Formula  Space group  Case  Theory  Remark  Result  lab value
Cd3S2Se  C2/m  -  PBEsol  -  volume 20.7 Å³ per atom  -
PbTiO3  R3m  -  HSE06  -  theoretical smallest direct gap 3.403 eV  -
Mg2Nb2CrO8  C2/c  -  PBE+U  -  volume 11.8 Å³ per atom  -
GaAlAs2  Cm, monoclinic  Cm order  HSE06@PBE  -  theoretical band gap 1.46 eV  -
Sr3CuFe2O6  P4/mmm, tetragonal  +2.25% uniaxial strain along [100]  MACE-MPA-0 (machine-learned potential)  -  volume 14.4 Å³ per atom  -
Ti3Sb  Pm-3n, cubic  -3% uniaxial strain along [110]  PBEsol  -  density of states within about 0.2 eV of the Fermi level 1.635 states/eV per atom  -
Ti3Sn3N8  P-6, hexagonal  -  PBE  -  elastic constant C33 259.3 GPa; elastic constant C44 34.10 GPa  -
PbMgSSe  R3m, rhombohedral  -  SevenNet-l3i5 (machine-learned potential)  -  volume 24.1 Å³ per atom  -
MgTaNbO6  P-421m  -1.5% biaxial strain in the (100) plane  r2SCAN  -  theoretical smallest direct gap 2.925 eV  -
HfSnO4  Cmmm  -0.5% uniaxial strain along [001]  PBE0@PBE  -  theoretical band gap 4.67 eV  -
SiSn  C2/m, monoclinic  -  r2SCAN  -  density 4.521 g/cm³; mean distance to the nearest neighbour 2.481 Å; lattice constant a 13.97 Å; lattice constant b 4.255 Å; lattice constant c 7.354 Å; β of the conventional cell 99.38 °  -
NiSi  F-43m  at 12 GPa  MS2  -  volume 15.0 Å³ per atom  NiSi (Pnma) at ambient pressure: volume 12.09 Å³/atom (diffraction)
SiO2  I4/mmm, tetragonal  -  HSE06@PBE  -  theoretical band gap 7.19 eV  SiO2 (phase not stated): band gap 9.0 eV (300 K)
LuBiAl2O6  Fm-3m  -  PBEsol  -  volume 10.1 Å³ per atom  -
PtFe  Pm-3m, cubic  -  PW91  not the ground state  magnetic moment 1.66 μB per atom  PtFe (P4/mmm): net moment 1.7 μB/atom
wurtzite GaAs  P63mc  -  r2SCAN  -  elastic Debye temperature 346.5 K  GaAs (F-43m): Debye temperature 344 K (0 K)
W3MoSe8  P-6m2, hexagonal  +2% uniaxial strain along [11-20]  rev-vdW-DF2  -  hole mass (harmonic mean over directions) 0.911 m_e; energy relative to the unstrained cell 4.178 meV/atom; uniaxial stress, positive in tension 3.259 GPa  -
HfTi6N7  C2/m, monoclinic  -1.6% uniaxial strain along [001]  r2SCAN  -  density of states within about 0.4 eV of the Fermi level 0.392 states/eV per atom; energy relative to the unstrained cell 3.496 meV/atom; uniaxial stress, positive in tension -6.784 GPa  -
Cs2TlNiF6  Fm-3m, cubic  -  PBEsol  -  magnetic moment 0.11 μB per atom  -
Fe6PtAg  P4/mmm, tetragonal  -  r2SCAN  doubtful: it includes the strain energy of another functional's geometry  formation energy 0.11 eV per atom  -
CsMgBi  P4/nmm, tetragonal  -  PBEsol+SOC  without LO-TO splitting  highest zone-center phonon 229 cm⁻¹  -
gamma-HMnO2  P21/c, monoclinic  at 16 GPa  r2SCAN  -  electron effective mass 1.43 electron masses  -
ZrCl4  P2/c, monoclinic  +2.4% biaxial strain in the (010) plane  PBE+D3(BJ)  -  lowest optical phonon at the zone centre (negative if imaginary) 36.89 cm⁻¹; mean electronic relative permittivity 3.272; long-wavelength refractive index (mean over directions) 1.809  -
AuCuSn2  P-3m1, trigonal  +3% biaxial strain in the (10-10) plane  revPBE+D3(BJ)  -  density of states within about 0.2 eV of the Fermi level 0.336 states/eV per atom; mean Fermi velocity 10.91 10⁵ m/s; energy relative to the unstrained cell 12.41 meV/atom; mean in-plane stress, positive in tension 3.239 GPa  -